| formula | symmetry | case | method | result | experiment |
|---|---|---|---|---|---|
| trigonal Al3PAsSb | P3m1 | in the Ga3PAsSb lattice | PET-OMat-S (machine-learned potential) | elastic constant C44 31.27 GPa; Poisson's ratio (Hill average) 0.261; longitudinal speed of sound in a polycrystal 5.555 km/s; transverse speed of sound in a polycrystal 3.162 km/s; elastic Debye temperature 358.7 K | - |
| InN | - | - | rSCAN | elastic constant C44 54.92 GPa; Poisson's ratio (Hill average) 0.316; Vickers hardness (empirical estimate) 9.073 GPa; longitudinal speed of sound in a polycrystal 5.703 km/s; transverse speed of sound in a polycrystal 2.959 km/s; elastic Debye temperature 394.7 K | Vickers hardness 11.2 GPa, Debye temperature 660 K (calorimetric, fit over narrow temperature range, heat capacity Debye fit); InN (P63mc): C44 55 GPa (film, grazing-incidence inelastic x-ray scattering) |
| B2 RuAl | Pm-3m | in the RuGa lattice | revPBE | elastic constant C44 104.7 GPa; Poisson's ratio (Hill average) 0.261; longitudinal speed of sound in a polycrystal 6.102 km/s; transverse speed of sound in a polycrystal 3.469 km/s; elastic Debye temperature 473.7 K | unstrained RuAl (Pm-3m): Poisson's ratio 0.28 (polycrystal, experimental column of Table 8) |
| hexagonal Ta2HfN3 | P-6 | - | MACE-MPA-0 (machine-learned potential) | elastic constant C44 98.09 GPa; Poisson's ratio (Hill average) 0.340; longitudinal speed of sound in a polycrystal 5.274 km/s; transverse speed of sound in a polycrystal 2.598 km/s; elastic Debye temperature 382.8 K | - |